Simulation summary

Q: What does r²SCAN give for Zn₁₅FeHf₁₆O₄₈ (P1)?
A: The heat of formation is -2.86 eV/atom.

Task: estimate the HSE06 result for CsK2Sc(PO4)2 (P-3m1).
Answer: computed smallest direct band-gap energy E_g,dir 6.33 eV

Task: estimate the r²SCAN+U result for strontium molybdate(IV) (C2/m).
Answer: O vacancy formation energy E_vac at the surface 4.47 eV

Task: estimate the GGA-PBEsol result for LaNiSn (Pnma).
Answer: cell volume per atom 21.5 Å³/atom

Task: estimate the r²SCAN result for Nd2MnGaO6 (P21/c).
Answer: cell volume per atom 11.8 Å³/atom

Q: What does r²SCAN give for Ba8Sr7RuO2(O2)15 (P1) (remark: the magnetic order is undecided)?
A: The maximum local magnetic moment is 0.89 μB, the net magnetization is 0.03 T and the energy of the lowest non-ferromagnetic order relative to the ferromagnetic state is 0.0 meV per magnetic atom.

Task: estimate the r²SCAN result for rock-salt calcium oxide.
Answer: ρ 3.39 g/cm3, energy relative to the most stable decomposition products -968 meV per atom and atomisation energy per atom 5.68 eV/atom
Experimentally, it has a density of 3.35 g/cm³ (theoretical (fully dense)) and a cohesive energy of 254 kcal/mol.

Q: What does r²SCAN+rVV10 give for a Sr₂Ir(0001) slab (P-3m1)?
A: The work function Φ is 2.26 eV.

Task: estimate the GGA-PBEsol result for a trinickel boride(301) slab (Pnma) (no spin).
Answer: work function Φ 5.10 eV

Task: estimate the r²SCAN result for Oᵢ in Fe₁₅Ir (Pm-3m) (remark: with a doubt in its output).
Answer: single-atom oxygen binding energy in the host 1.44 eV

Task: estimate the r²SCAN result for a Pb₃(BO₃)₂(001) slab (C2/m).
Answer: surface energy γ 0.10 J m-2

Task: estimate the r²SCAN result for alpha-Ti (P63/mmc) (no spin).
Answer: cell volume per atom 17.3 Å³/atom
Experiment gives Ti (P63/mmc) a volume of 17.66 Å³/atom (diffraction).

Q: What does r²SCAN+rVV10 give for In15WSe16S8 (Cm)?
A: The heat of formation is -0.54 eV/atom.

Task: estimate the r²SCAN+rVV10 result for V_N× in Ca₂Eu₂Mg₂N (I4₁/amd).
Answer: net moment change per monovacancy (ΔM_vac) 1.18 μB

Q: What does r²SCAN give for monticellite (CaMgSiO4) (Pnma)?
A: The ρ is 3.06 g/cm3, the energy relative to the most stable decomposition products is -14 meV per atom and the atomisation energy per atom is 6.05 eV/atom.
In the lab, CaMgSiO4 (Pnma) shows a density of 3.15 g/cm³ (monticellite).

Q: What does r²SCAN give for a Cd₈Se₇S(100) slab (F-43m)?
A: The surface energy γ is 0.48 J m-2.

Q: What does r²SCAN give for FeAl (Pm-3m) (no spin)?
A: The net magnetization is 0.00 μB per atom.

Task: estimate the r²SCAN+U result for Li₂CrO₃ (C2/c).
Answer: maximum local magnetic moment 1.57 μB, net magnetization 0.00 T and energy of the lowest non-ferromagnetic order relative to the ferromagnetic state -2 meV per magnetic atom

Q: What does an optimally tuned hybrid (PBE-based, with a spin-orbit correction) give for Cd₃ZnS₄ (P-43m)?
A: The min. direct gap minus E_g (optimally tuned hybrid DFT) is 0.00 eV.

Q: What does r²SCAN give for a Nb₂VC₂(20-1) slab (C2/m)?
A: The surface energy γ is 2.07 J m-2.

Task: estimate the HSE06+D3 result for TiW₁₇Se₃₆ (P-6m2).
Answer: ρ 9.78 g/cm3 and energy relative to the most stable decomposition products 24 meV per atom

Q: What does r²SCANh give for Cu₁₈Sc₁₇InO₃₆ (P-3m1)?
A: The ρ is 4.71 g/cm3 and the energy relative to the most stable decomposition products is 3 meV per atom.

Q: What does the study of a defect in HSE06 (on r²SCAN's structures) give for F on O's site in Ba2HoNbO6 (Fm-3m) (remark: 4f levels left out)?
A: The HSE06 trap depth of the deepest defect level, relative to the nearest band edge is 0.30 eV and the impurity donor depth below the bottom of the conduction band with the HSE06 hybrid functional is 0.30 eV.

Q: What does r²SCAN+rVV10 give for InVCl₃ (R-3)?
A: The ρ is 3.42 g/cm3, the energy relative to the most stable decomposition products is 46 meV per atom and the atomisation energy per atom is 3.72 eV/atom.